DFT results

Within DFT (r2SCAN), Na3RhH6 [P21/c] is found to have a volume of 10.6 Å^3/atom.
monoclinic FeMoI4Cl [C2/m] was studied in r2SCAN+U+rVV10, where its largest local moment equals 3.61 Bohr magnetons, its μ_0M equals 0.00 T and its energetic preference for ferromagnetism over the lowest-lying alternative ordering equals -8 meV per magnetic atom.
Within DFT (r2SCAN), cubic intermetallic Zr2RhZn [Fm-3m] is found to have a mass density of 8.04 g/cm3, an E_coh of 5.05 eV atom⁻¹ and a density of states at the Fermi energy of 0.97 per eV per atom.
tetragonal yttrium cobalt boride (YCo4B4) [P42/nmc] (non-spin-polarized) was studied in DFT (r2SCAN), where its G equals 105 GPa and its modulus of elasticity equals 276 GPa.
triclinic thallium tetrathiophosphate (Tl3PS4) [P-1] (non-spin-polarized) was studied in r2SCAN+rVV10, where its formation enthalpy equals -0.50 eV atom⁻¹.
Mg4Ni3O8 [I4/mmm] (transition: Néel) was studied in r2SCAN fit to orders, Monte Carlo, where its Néel temperature T_N from a fit to the energies of magnetic orderings equals 493 K.
orthorhombic europium nickel boride (EuNi2B6) [Cmmm] was studied in DFT-PBE, where its mass density equals 6.62 g/cm3, its E_compound − E_competing phases equals 114 meV per atom, its E_coh equals 5.77 eV atom⁻¹ and its density of states at the Fermi energy equals 0.39 per eV per atom.
monoclinic Bi2MnO3F3 [P21] was studied in r2SCAN+rVV10, where its calculated smallest direct gap equals 1.34 eV.
rhombohedral Rb2Eu(CO3)2 [R-3m] was studied in DFT (r2SCAN) (remark: the magnetic order is undecided), where its net spin moment equals 0.64 Bohr magnetons per atom.
PbSeO3 [R3m] was studied in DFT-PBE, where its volume equals 18.3 Å^3/atom. Experimentally, PbSeO3 (P21/m) has a volume of 15.93 Å³/atom (diffraction).
orthorhombic ordered Cs0.5Rb0.5CoO3 [Pmc21] was studied in DFT (r2SCAN), where its formation enthalpy equals -1.08 eV atom⁻¹.
Within r2SCAN+U, Zn4FeScO7 [P3m1] is found to have a largest local moment of 3.75 Bohr magnetons, a μ_0M of 0.00 T and an energetic preference for ferromagnetism over the lowest-lying alternative ordering of -240.9 meV per magnetic atom.